Calculated properties

CdAs4 (P2_1/c) by BEEF-vdW -> volume 26.1 Å³ per atom
CaZrO3 (R3c) by r²SCAN -> volume 13.3 Å³ per atom; vs observed: CaZrO3 (Pm-3m): volume = 12.99 Å³/atom (diffraction)
MgAlSbTe (Cm) by r²SCAN -> volume 31.4 Å³ per atom
Cs4SnPb3Br12 (I4/m) by MACE-MPA-0 (machine-learned potential) -> volume 41.9 Å³ per atom
Au5Ag2 (C2/c) by r²SCAN -> volume 17.5 Å³ per atom
ZrNb3Ta2Au4 (Amm2) by HSE -> volume 18.0 Å³ per atom
Sc4CdAg (Cmmm) by GGA-PBEsol -> volume 21.6 Å³ per atom
CaZnSn (F-43m) by r²SCAN -> volume 24.6 Å³ per atom; vs observed: CaZnSn (P63mc): volume = 23.86 Å³/atom (diffraction)
Zr4C2AsSe (P-6m2) by SevenNet-0 (machine-learned potential) -> volume 16.7 Å³ per atom
Sr2Ca2FePtO8 (Amm2) by r²SCAN -> volume 13.0 Å³ per atom
La2RuCo3 (P6_3/mmc) by r²SCAN -> volume 16.5 Å³ per atom
Fe4NiInGa (Cm) by GGA-PBEsol -> volume 12.5 Å³ per atom
Ni4SnGeS8 (F-43m) by r2SCAN+rVV10 -> volume 17.2 Å³ per atom
V2MoSi2 (P4/mbm) by HSE -> volume 13.2 Å³ per atom
LaAlO (P4/nmm) by GGA-PBEsol -> volume 21.9 Å³ per atom
TiTe (P4/nmm) by r2SCAN+D3(BJ) -> volume 22.2 Å³ per atom; vs observed: TiTe (P63/mmc): volume = 20.34 Å³/atom (diffraction)
Ti3Au5 (P4/mmm) by MACE-MPA-0 (machine-learned potential) -> volume 17.3 Å³ per atom
Cu8GaAl2 (P-1) by GGA-PBEsol (remark: doubtful: it relaxed to a cell whose proportions differ from the given one's by over 8%) -> volume 12.1 Å³ per atom
TaRh (Pmma) by MACE-MPA-0 (machine-learned potential) -> volume 16.0 Å³ per atom
Hf3ZrNi4Ga2Sb2 (C2) by SG4 -> volume 17.4 Å³ per atom
LaNi3Si2 (P6_3/mmc) by SevenNet-l3i5 (machine-learned potential) -> volume 15.4 Å³ per atom
Pd5Au2Te (I4/mmm) by PET-OMAD-S (machine-learned potential) -> volume 16.0 Å³ per atom
GeSbF5 (P1) by vdW-DF3-opt2 (remark: doubtful: it relaxed to a cell whose proportions differ from the given one's by over 8%) -> volume 15.7 Å³ per atom
LaGe (P21/m) by HSE03 -> volume 27.0 Å³ per atom; vs observed: LaGe (Cmcm): volume = 26.46 Å³/atom (diffraction)
Ca2CuO3 (Immm) by MACE-MPA-0 (machine-learned potential) -> volume 12.9 Å³ per atom; vs observed: volume = 12.56 Å³/atom (diffraction)
MgNi6Ge6 (P6/mmm) by GGA-PBEsol -> volume 13.1 Å³ per atom
TeSO4 (Ima2) by SevenNet-0 (machine-learned potential) -> volume 15.9 Å³ per atom
Ta4Nb5 (I4/mmm) by MACE-MPA-0 (machine-learned potential) -> volume 18.3 Å³ per atom
Hf2AgCu (P4mm) by GGA-PBEsol -> volume 17.6 Å³ per atom
Hg3S2Se (Cmc21) by PET-MAD-S 1.6 (machine-learned potential) -> volume 27.3 Å³ per atom
La3Rh2Ga3 (P-62m) by vdW-DF3-opt1 -> volume 22.8 Å³ per atom
Lu5ScAl2N (I4mm) by PET-OMAD-S (machine-learned potential) -> volume 21.2 Å³ per atom